Simulation summary

We ran SevenNet-l3i5 (machine-learned potential) on InAl5Sb2As4 (space group Pmm2, no. 25) and found that its B_0 is 57 GPa.
When PbSi5N8 (space group F-43m, no. 216) is calculated with PET-OMAD-S (machine-learned potential), the B_0 is 275 GPa.
When In3BP4 (space group P-43m, no. 215) is calculated with GFN1-xTB (tight binding), the B_0 is 79 GPa.
We ran r2SCAN on CdSnAs2 (space group R-3m, no. 166) and found that its B_0 is 72 GPa.
We ran PET-OMat-S (machine-learned potential) on MoRuSe2Te2 (space group P2/m, no. 10) and found that its B_0 is 94 GPa.
When LuMg3 (space group Pm-3m, no. 221) is calculated with r2SCAN, the B_0 is 44 GPa.
When Sr2TiNbO6 (space group P4/mmm) is calculated with MACE-MPA-0 (machine-learned potential), the B_0 is 168 GPa.
We ran PET-OMat-S (machine-learned potential) on Ti2TaCo3 (space group Cm) and found that its B_0 is 167 GPa.
When Ni8CN (space group Fm-3m, no. 225) is calculated with MACE-MPA-0 (machine-learned potential), the B_0 is 211 GPa.
We ran EAM (force field) on Au (space group Im-3m) and found that its B_0 is 167 GPa. In experiments on Au (Fm-3m), the bulk modulus is 173.2 GPa (298 K, isothermal).
When Mn2Co4SnSb (space group R-3m) is calculated with PET-OMat-S (machine-learned potential), the B_0 is 169 GPa.
When rock-salt ScN (space group Fm-3m) is calculated with PBEsol, the B_0 is 216 GPa. In experiments on ScN (Fm-3m), the bulk modulus is 221 GPa (powder, synchrotron XRD in a diamond anvil cell to 53.9 GPa).